{"formula": "BaCaHfSnO6", "sg": "#82", "xc": "MACE-MPA-0+D3(BJ) (machine-learned potential)", "volume [Å³ per atom]": 13.6}
{"formula": "PdNi5Al6", "sg": "#12", "xc": "MACE-MPA-0 (machine-learned potential)", "volume [Å³ per atom]": 12.4}
{"formula": "HfSnO4", "sg": "#51", "xc": "GGA-PBEsol", "volume [Å³ per atom]": 20.3}
{"formula": "GeCrTe3", "sg": "#148", "xc": "PBE+D3(BJ)", "volume [Å³ per atom]": 26.5, "measured": "volume 27.36 Å³/atom (270 K, diffraction)"}
{"formula": "Fe2GaN3", "sg": "Imm2", "xc": "GGA-PBE", "volume [Å³ per atom]": 10.3}
{"formula": "SnHfS3", "sg": "Pnma", "xc": "PET-MAD-S 1.6 (machine-learned potential)", "volume [Å³ per atom]": 24.8, "measured": "volume 23.42 Å³/atom (diffraction)"}
{"formula": "ZrTaNbGa9", "sg": "#8", "xc": "GGA-PBEsol", "volume [Å³ per atom]": 16.0}
{"formula": "Sn3Ge4Si2C", "sg": "#8", "xc": "GFN1-xTB (tight binding)", "volume [Å³ per atom]": 22.1}
{"formula": "Ga2Al2AsSb3", "sg": "#8", "xc": "PET-OMat-S (machine-learned potential)", "volume [Å³ per atom]": 28.4}
{"formula": "ordered CdSe0.2Te0.8", "sg": "#160", "xc": "PET-OMat-S+D3(BJ) (machine-learned potential)", "volume [Å³ per atom]": 33.4}
{"formula": "ScCdSn", "sg": "#189", "xc": "GGA-PBEsol", "volume [Å³ per atom]": 22.4}
{"formula": "KI", "sg": "Fm-3m", "xc": "GGA-PBEsol", "volume [Å³ per atom]": 43.1, "measured": "volume 44.09 Å³/atom (diffraction)"}
{"formula": "ordered In0.25Ga0.75As", "sg": "#215", "xc": "PET-MAD-S 1.6 (machine-learned potential)", "volume [Å³ per atom]": 24.2}
{"formula": "InGa3As2Sb2", "sg": "#42", "xc": "GGA-PBE", "volume [Å³ per atom]": 28.3}
{"formula": "ordered Hg0.5Zn0.5Se", "sg": "#186", "xc": "PET-OMAD-S (machine-learned potential)", "volume [Å³ per atom]": 25.4}
{"formula": "Al6PSb3As2", "sg": "#6", "xc": "PET-OMat-S (machine-learned potential)", "volume [Å³ per atom]": 26.2}
{"formula": "Hf2ZrS6", "sg": "#12", "xc": "PBE+D3(BJ)", "volume [Å³ per atom]": 21.6}
{"formula": "cubic strontium hafnium oxide", "xc": "vdW-DF-cx", "volume [Å³ per atom]": 14.0}
{"formula": "ordered W0.5Mo0.5C", "sg": "#187", "xc": "GGA-PBEsol", "volume [Å³ per atom]": 10.2}
{"formula": "KZnSb", "sg": "#187", "xc": "GGA-PBE", "volume [Å³ per atom]": 32.7, "measured": "KZnSb (P63/mmc): volume 31.24 Å³/atom (diffraction)"}
{"formula": "ordered Hf0.25Ti0.75O2", "sg": "#121", "xc": "GGA-PBEsol", "volume [Å³ per atom]": 10.0}
{"formula": "hexagonal graphite (carbon)", "xc": "rev-vdW-DF2", "volume [Å³ per atom]": 8.7, "measured": "volume 8.82 Å³/atom (diffraction)"}
{"formula": "Hf9Ta3In10", "sg": "C2/m", "xc": "SevenNet-0 (machine-learned potential)", "volume [Å³ per atom]": 22.1}
{"formula": "MgZnSn2O6", "sg": "R3", "xc": "SevenNet-l3i5 (machine-learned potential)", "volume [Å³ per atom]": 11.8}
{"formula": "gallium mononitride", "sg": "#12", "xc": "GGA-PBEsol", "remark": "doubtful: it relaxed to a cell whose proportions differ from the given one's by over 8%", "volume [Å³ per atom]": 11.9, "measured": "GaN (P63mc): volume 11.52 Å³/atom (diffraction)"}
{"formula": "Li4ICl3", "sg": "Pm-3m", "xc": "PET-OMAD-S (machine-learned potential)", "volume [Å³ per atom]": 19.1}
{"formula": "Ti2Mo3", "sg": "#12", "xc": "PET-MAD-S 1.6 (machine-learned potential)", "volume [Å³ per atom]": 16.0}
{"formula": "SiGe5", "sg": "#119", "xc": "MACE-MPA-0 (machine-learned potential)", "volume [Å³ per atom]": 22.8}
{"formula": "SeS2", "sg": "C2", "xc": "PET-OMAD-S+D3(BJ) (machine-learned potential)", "remark": "doubtful: it relaxed to a cell whose proportions differ from the given one's by over 8%", "volume [Å³ per atom]": 20.7}
{"formula": "Sn6MgZnO8", "sg": "P1", "xc": "r²SCAN", "volume [Å³ per atom]": 17.7}
{"formula": "VMoH", "sg": "#8", "xc": "SevenNet-0 (machine-learned potential)", "volume [Å³ per atom]": 10.4}
{"formula": "Mg3SiGe2N3P3", "sg": "#157", "xc": "MACE-MPA-0 (machine-learned potential)", "volume [Å³ per atom]": 16.2}